{"compound": "rhombohedral Ba4Sb2IBr", "space_group": "R-3m, no. 166", "method": "DFT-HSE06", "calculated band gap [eV]": 1.50}
{"compound": "tetragonal GeP", "space_group": "P4/mmm, no. 123", "method": "r2SCAN+D4", "calculated band gap [eV]": 0.00, "expt.": "GeP (C2/m): band gap = 0.9 eV"}
{"compound": "cubic Na3Sb", "method": "DFT-HSE06", "calculated band gap [eV]": 1.15, "expt.": "Na3Sb (hexagonal, P63/mmc): band gap = 1.1 eV (n-type photocathode)"}
{"compound": "hexagonal Pb5AuCs3", "space_group": "P63/mmc, no. 194", "method": "DFT-HSE06", "calculated band gap [eV]": 1.19}
{"compound": "orthorhombic Ru2Sc3AgTe3", "space_group": "Imm2, no. 44", "method": "DFT-r2SCAN", "calculated band gap [eV]": 0.13}
{"compound": "monoclinic GdSBr", "space_group": "P21/c, no. 14", "method": "r2SCAN+D3", "calculated band gap [eV]": 2.69}
{"compound": "rhombohedral LuOCl", "space_group": "R-3m, no. 166", "method": "DFT-HSE06", "calculated band gap [eV]": 6.06}
{"compound": "tetragonal MnRb2F4", "space_group": "I-42m, no. 121", "method": "r2SCAN+U", "calculated band gap [eV]": 3.17}
{"compound": "monoclinic Li3CN5", "space_group": "Cm, no. 8", "method": "DFT-HSE06", "calculated band gap [eV]": 4.89}
{"compound": "Na(HF)2F·H2O", "space_group": "C2/m", "method": "DFT-HSE06", "calculated band gap [eV]": 7.96}
{"compound": "CaZn2N2", "space_group": "Ibca", "method": "DFT-HSE06", "calculated band gap [eV]": 1.25, "expt.": "CaZn2N2 (crystalline CaZn2N2, P-3m1): band gap = 1.9 eV (powder, 300 K, optical absorption)"}
{"compound": "tetragonal NiLiF4", "space_group": "I41md, no. 109", "method": "r2SCAN+U", "calculated band gap [eV]": 1.60}